Simulation summary

Crystal	Space group	Theory	Result	measured
monolayer PbI2/TaC (100) interface	-	r²SCAN+rVV10	unrelaxed work of separation W_sep 0.360 J/m2; monolayer–substrate separation 3.36 Å; work function Φ of the contact 3.62 eV; ΔE_vac on adding the sheet 0.0183 eV	-
Ba2YNbO6	Fm-3m	HSE06	calculated energy gap 4.50 eV	band gap = 3.8 eV (powder, diffuse reflectance)